Simulation summary

- Si3Se4 (Pbam), +1.6% uniaxial strain along [010]: DFT (LDA) (remark: doubtful: it relaxed to a cell whose proportions differ from the given one's by over 8%) average volume per atom 20 Å³ per atom
- BeZn2Te3 (Imm2): r2SCAN+D3(BJ)-ATM average volume per atom 26 Å³ per atom
- CaBi (P63/mmc): DFT-PBEsol average volume per atom 34 Å³ per atom
- V2CuC (R-3m): DFT (LDA) average volume per atom 11 Å³ per atom
- ordered BeS0.5Se0.5 (P-4m2): SOGGA average volume per atom 15 Å³ per atom
- SiTe (F-43m): DFT (LDA) average volume per atom 32 Å³ per atom
- L12 Pt3Ge (Pm-3m): LAK average volume per atom 16 Å³ per atom
- InGaTe2 (P4/mmm): AM05 average volume per atom 27 Å³ per atom
- Pt3Si (I4/mcm): r2SCAN+SOC average volume per atom 15 Å³ per atom
- MoSi2-type Ti2Zn: r2SCAN+SOC average volume per atom 16 Å³ per atom
- Sn3Pb (Pm-3m): DFT (LDA) average volume per atom 27 Å³ per atom
- Ga4Al2PSb5 (P3m1): hybrid DFT (HSE06) average volume per atom 28 Å³ per atom
- Cu2CoSiS4 (I-42m): HISS (remark: not the ground state) average volume per atom 18 Å³ per atom [expt.: volume 17.87 Å³/atom (diffraction)]
- NbNi2Al3 (P4/mmm): PET-OMat-S (machine-learned potential) average volume per atom 14 Å³ per atom
- ZrCoNiSi2 (I-4m2): AM05 average volume per atom 13 Å³ per atom
- AgBC4N4 (P-43m): DFT (r2SCAN) average volume per atom 19 Å³ per atom